HSE run on wurtzite AlN co-doped with Ca (25% of cation sites) and Si (25% of cation sites), stress-free, one quasi-random Al24Ca12Si12N48 cell (remark: not checked against measurements) finished: lattice constant a = 3.241 Å, lattice constant c = 5.074 Å
r2SCAN+rVV10 run on 180° domain wall parallel to (10-10) in Ga0.500Sc0.500N (wurtzite, P6_3mc), the zigzag inversion boundary IDB*, one random arrangement of 216 sites finished: lattice constant a (of a single domain) = 3.391 Å, lattice constant c (of a single domain) = 5.057 Å
r²SCAN run on cubic Li2CdPb (F-43m, No. 216) (remark: the lattice has imaginary phonons at 295 K in one or more functionals) finished: lattice constant a = 6.918 Å; vs observed: a = 6.837 Å (diffraction)
GGA-PBEsol run on anatase TiO2 co-doped with 2 Sc on Ti and 2 F on O sites per 8 formula units, lowest arrangement found, stress-free, space group C2/m, the ideal anatase cell's axes a ≤ b (remark: not checked against measurements) finished: lattice constant a = 3.791 Å, lattice constant b = 3.848 Å, lattice constant c = 9.878 Å, volume per formula unit = 36.02 Å³, largest deviation of a cell angle from 90° = 1.3 degrees
RPBE run on cubic niobium (Nb) (Im-3m, No. 229) finished: lattice constant a = 3.329 Å; vs observed: a = 3.3 Å (293 K, X-ray diffraction)
DFT-LDA run on Mg-Hf co-doped h-BN-like Al0.67Sc0.33N (8.33% Mg, 8.33% Hf of cation sites), constrained to be planar, stress-free, one quasi-random Al24Sc16Hf4Mg4N48 cell (remark: not checked against measurements) finished: lattice constant a = 3.463 Å, lattice constant c = 4.301 Å
DFT-LDA run on rutile-structured TiO2, (101) film strained 25% of the way to the lattice of RuO2, space group P21/c, the ideal rutile cell's axes (remark: not checked against measurements) finished: lattice constant a = 4.558 Å, lattice constant b = 4.521 Å, lattice constant c = 2.922 Å, volume per formula unit = 30.11 Å³, largest deviation of a cell angle from 90° = 0.3 degrees
RPBE run on L21 YAg2In finished: lattice constant a = 7.095 Å; vs observed: a = 6.914 Å (diffraction)
HSE run on wurtzite AlN co-doped with Mg (16.7% of cation sites) and Zr (16.7% of cation sites), stress-free, one quasi-random Al32Mg8Zr8N48 cell (remark: not checked against measurements) finished: lattice constant a = 3.245 Å, lattice constant c = 5.032 Å
DFT-LDA run on polar orthorhombic (Pca21) HfO2 with Y on 6.25% of the cation sites, compensating vacancies on 1.56% of the O sites and uncompensated vacancies on 1.56% of the O sites, stress-free, one quasi-random Hf30Y2O62 cell (remark: not checked against measurements) finished: lattice constant a = 5.190 Å, lattice constant b = 4.988 Å, lattice constant c = 5.019 Å
DFT-LDA run on Gd-doped polar orthorhombic HfO2 (Pca2₁) with Gd on 6.25% of cation sites and charge-compensating vacancies on 1.56% of O sites, (001) film at +3% biaxial strain, one quasi-random Hf30Gd2O63 cell (remark: not checked against measurements) finished: lattice constant a = 5.355 Å, lattice constant b = 5.145 Å, lattice constant c = 4.936 Å
r²SCAN run on hexagonal wurtzite AlN with a cation-site Si fraction of 2.08% and an anion-site C fraction of 2.08%, stress-free, one quasi-random Al47SiCN47 cell (remark: not checked against measurements) finished: lattice constant a = 3.107 Å, lattice constant c = 4.980 Å
r2SCAN+rVV10 run on phosphorus-substituted AlN in the wurtzite structure at an anion-site concentration of 8.33%, stress-free, Al48P4N44 cell (remark: not checked against measurements) finished: lattice constant a = 3.167 Å, lattice constant c = 5.066 Å
DFT-LDA run on Hf-substituted perovskite BaTiO3 (2 Hf on Ti sites per 8 formula units), one quasi-random cell, stress-free, space group Cm, pseudocubic axes a ≤ b ≤ c (remark: not checked against measurements) finished: lattice constant a = 3.980 Å, lattice constant b = 3.980 Å, lattice constant c = 4.048 Å, volume per formula unit = 64.14 Å³, mean bond angle at the anions that join octahedra = 173.8 degrees, largest deviation of a cell angle from 90° = 0.1 degrees
r²SCAN run on rhombohedral Y3Pd4 (R-3, No. 148) finished: lattice constant a (hexagonal axes) = 13.204 Å, lattice constant c (hexagonal axes) = 5.725 Å
r²SCAN run on layered hexagonal (held flat) Al0.75Sc0.25N with Mg on 18.8% of the cation sites and compensating vacancies on 6.25% of the N sites, stress-free, one quasi-random Al27Sc12Mg9N45 cell (remark: not checked against measurements) finished: lattice constant a = 3.457 Å, lattice constant c = 4.298 Å